Calculated properties

- ordered Ge1.5Sn1.5N4 (P-6), +1.2% biaxial strain in the (0001) plane: PBE calculated smallest direct gap 0.393 eV
- SrCu2O3 (Cmmm), at 3 GPa: r²SCAN longest distance from Sr to its first shell of neighbours 2.599 Å, change in volume -3.118 %
- germanium dioxide (GeO2) (P63/mmc): HSE06@PBE calculated band gap 4.86 eV; vs experiment: GeO2 (rutile, P42/mnm): band gap = 4.6 eV
- AgGaSSe (Pc), P1 order with 50% unlike pairs: HSE06 (remark: doubtful: it includes the strain energy of another functional's geometry) energy relative to the I212121 order 3.619 meV/atom
- AlBSb2 (P-6m2): PBE+D3(BJ) (remark: doubtful) lattice constant c 7.829 Å
- HfSnP2I2 (Pm), -3% biaxial strain in the (100) plane: optB88-vdW calculated band gap 0.00 eV
- ordered GaP0.5As0.5 (Pmn21), +1% biaxial strain in the (001) plane: GFN1-xTB (tight binding) lowest optical phonon at the zone centre (negative if imaginary) 63.38 cm⁻¹
- ordered In0.2Ga0.8As (I-4): PET-OMat-S+D3(BJ) (machine-learned potential) shear modulus (Hill average) 33.61 GPa, Young's modulus (Hill average) 85.48 GPa, elastic constant C11 99.81 GPa, elastic constant C12 38.69 GPa, elastic constant C13 47.48 GPa, elastic constant C33 94.24 GPa
- Sn2BiSb3Te8 (Cm), -0.75% biaxial strain in the (100) plane: rev-vdW-DF2 longest distance from Te to its first shell of neighbours 3.245 Å, strain normal to the (100) plane 0.866 %
- Pb2TaSnO6 (Fm-3m): LDA calculated band gap 0.00 eV
- Ruddlesden–Popper Ba3Sn2O7: rigid-ion Morse (force field) elastic constant C44 40.88 GPa
- ordered Sn0.25Ge0.5Si0.25O2 (P3), at 10 GPa: PBEsol volume 15.5 Å³/atom
- indium monoselenide (InSe) (P63/mmc): PET-MAD-S 1.6 (machine-learned potential) volume 25.5 Å³/atom
- Fe2ScIn3S8 (R-3m), +1.5% biaxial strain in the (0001) plane: r²SCAN density of states within about 0.4 eV of the Fermi level 0.344 states/eV per atom, spin polarisation near the Fermi level -99.92 %, largest spin moment on one atom 3.454 μB
- ordered AlSe0.5S0.5 (R3m): SevenNet-l3i5+D3(BJ) (machine-learned potential) (remark: without LO-TO splitting) highest zone-center phonon frequency 550 cm-1
- Y2ScInN4 (Cm): PBEsol formation energy -1.35 eV/atom
- Sr2MgWO6 (I4/m), +1.6% uniaxial strain along [001]: PBE energy relative to the unstrained cell 1.696 meV/atom, uniaxial stress, positive in tension 2.586 GPa
- trigonal tellurium (P3121), +3% biaxial strain in the (0001) plane, other dimensions held: LDA lowest optical phonon at the zone centre (negative if imaginary) 80.08 cm⁻¹
- ordered Rb0.5Na0.5HO (Pm), +3% biaxial strain in the (001) plane, other dimensions held: GW (G0W0@PBE) calculated smallest direct gap 5.207 eV
- Hf2Zr3CN4 (R-3m): r²SCAN density of states within about 0.2 eV of the Fermi level 0.289 states/eV per atom
- cubic barium zirconate (Pm-3m), +1.2% uniaxial strain along [111]: revPBE (remark: without LO-TO splitting) highest zone-center phonon frequency 470 cm-1; vs experiment: unstrained BaZrO3 (cubic perovskite, Pm-3m): highest zone-centre phonon = 516 cm⁻¹ (single crystal, infrared reflectivity with Kramers-Kronig analysis)
- Sr3ZrTiRuO9 (P3m1): LDA+U (remark: doubtful: the average over energy may be far from the value at the Fermi level itself, and can even change the other way) density of states within about 0.4 eV of the Fermi level 0.244 states/eV per atom, spin polarisation near the Fermi level -38.81 %
- NbSiCSn (R3m), at 3 GPa: WC volume 16.5 Å³/atom
- NbMo3S7Se (P3m1): PBE+D3(BJ) density 5.302 g/cm³, mean distance to the nearest neighbour 2.426 Å, lattice constant a 3.202 Å, lattice constant c 24.13 Å, mean distance from the Nb site to its 6 nearest neighbours 2.444 Å
- Mg2SiSe6S, 2D form: HSE06 calculated smallest direct gap 2.048 eV
- lautite (CuAsS): WC density of states within about 0.4 eV of the Fermi level 0.095 states/eV per atom
- Ru4Rh2CoIrAl8 (Cmmm): PBEsol density 8.615 g/cm³, mean distance to the nearest neighbour 2.547 Å, lattice constant a 5.913 Å, lattice constant b 11.87 Å, lattice constant c 5.917 Å, mean distance from the Ir site to its 8 nearest neighbours 2.574 Å
- ScInSi2O7 (C2), +1% biaxial strain in the (010) plane: r2SCAN+rVV10 mean electron effective mass 0.52 m_e
- ferroelectric lithium niobate: PBE calculated band gap 3.51 eV; vs experiment: band gap = 4.0 eV (approximate)
- Cd6S3Se2Te (Cm), +1.6% uniaxial strain along [010]: Stillinger-Weber (force field) energy relative to the unstrained cell 1.683 meV/atom, uniaxial stress, positive in tension 1.246 GPa
- AlGe2TaO6 (P4/mmm), on the lattice of ScGe2TaO6: PBEsol mean distance to the nearest neighbour 2.085 Å, mean distance from the Al site to its 6 nearest neighbours 1.976 Å
- Pt2GaBi (Pmmn), -3% biaxial strain in the (001) plane: SCAN density of states within about 0.2 eV of the Fermi level 0.370 states/eV per atom